Calculated properties

vdW-DF predicts that monoclinic Sr2VNbO6 in C2/m (spin-unpolarized) has a V/N of 12.8 Å3/atom.
r²SCAN predicts that cubic LaAu4Ag in F-43m has a V/N of 20.5 Å3/atom.
GFN1-xTB (tight binding) gives tetragonal RhPt8 in I4/mmm (+1.5% [001] uniaxial strain) a V/N of 17.1 Å3/atom.
r²SCAN predicts that hexagonal Ag2PbVO4 in P-6m2 has a V/N of 15.9 Å3/atom.
PBEsol gives NiAlF6 in R-3 (remark: doubtful) a V/N of 10.7 Å3/atom.
MACE-MPA-0 (machine-learned potential) predicts that trigonal CaMnZnF6 in P312 has a V/N of 14.3 Å3/atom.
GFN1-xTB (tight binding) gives orthorhombic ZrSe3 in Cmcm a V/N of 22.1 Å3/atom. In the lab, ZrSe3 (P21/m) shows a volume of 23.89 Å³/atom (diffraction).
r2SCAN+rVV10 gives orthorhombic CS2 in Cmce (pressure: 4 GPa) a V/N of 19.7 Å3/atom.
PET-OMat-S (machine-learned potential) predicts that trigonal MoCr3Al2C2 in P3m1 (-0.5% (10-10) biaxial strain) has a V/N of 11.6 Å3/atom.
r²SCAN gives minrecordite CaZnC2O6 a V/N of 10.7 Å3/atom.
r²SCAN predicts that orthorhombic AlVO4 in Cmcm has a V/N of 10.8 Å3/atom.
r²SCAN gives trigonal IrAgCu2Al4 in P3m1 a V/N of 14.9 Å3/atom.
HSE06 predicts that LaGaO3 in Pm-3m has a V/N of 11.6 Å3/atom. In experiments on LaGaO3 (Pnma), the volume is 11.78 Å³/atom (diffraction).
HSE06 gives trigonal AgLi2IrH6 in P-3m1 (+0.5% (0001) biaxial strain) a V/N of 10.9 Å3/atom.
PET-OMAD-S (machine-learned potential) predicts that baddeleyite-type TiO2 in P21/c has a V/N of 9.5 Å3/atom. In experiments on TiO2 (P21/c), the volume is 8.68 Å³/atom (diffraction).
HSE06+D3 gives rhombohedral Lu2S3 in R-3m a V/N of 25.5 Å3/atom.
PBEsol predicts that FeSi-type RuSi in P213 (-0.75% biaxial strain in the (111) plane) has a V/N of 12.8 Å3/atom.
PBEsol predicts that orthorhombic Fe5Pt4Pd in Pmmm has a V/N of 13.4 Å3/atom.
PET-OMat-S (machine-learned potential) gives trigonal TaNb6WC4 in P3m1 (pressure: 8 GPa) a V/N of 13.6 Å3/atom.
HISS+SOC gives monoclinic Cr6C5 in C2/m a V/N of 8.9 Å3/atom.
r2SCAN+D3(BJ) predicts that triclinic C12H12Br2Cl2AuN2 in P-1 has a V/N of 12.2 Å3/atom.
TM predicts that monoclinic PdTe5 in C2/m has a V/N of 27.8 Å3/atom.
LDA gives monoclinic ordered Zn0.5Hg0.5Se in P21/m a V/N of 24.7 Å3/atom.
AM05 gives tetragonal UAsTe in P4/nmm (+4.5% (001) biaxial strain) a V/N of 24.7 Å3/atom. In the lab, unstrained UAsTe (P4/nmm) shows a volume of 25.36 Å³/atom (diffraction).
PBEsol gives trigonal TiMoTaC3 in P3m1 (-3% [0001] uniaxial strain) a V/N of 10.2 Å3/atom.
CHGNet 0.3.0 (machine-learned potential) predicts that cubic Laves phase LaIr2 has a V/N of 19.5 Å3/atom. Experiment gives LaIr2 (Fd-3m) a volume of 18.92 Å³/atom (diffraction).
r²SCAN predicts that tetragonal TaPtNi2 in P4/mmm has a V/N of 13.3 Å3/atom.
PBEsol gives hexagonal Y3CuAg2Ga3 in P-62m a V/N of 19.6 Å3/atom.
PET-OMat-S (machine-learned potential) gives monoclinic Cd3BeS2Te2 in Pm (-0.75% (001) biaxial strain) a V/N of 27.3 Å3/atom.
PBEsol predicts that monoclinic Fe3CoMn2 in C2/m (-0.8% (001) biaxial strain) (remark: doubtful) has a V/N of 10.2 Å3/atom.
r²SCAN predicts that tetragonal YPdAl5 in P4/mmm (-0.5% [100] uniaxial strain) has a V/N of 18.1 Å3/atom.
PBEsol predicts that hexagonal Pd3InSn2 in P6/mmm (ordering with P6/mmm symmetry, 60% of pairs unlike) has a V/N of 20.0 Å3/atom.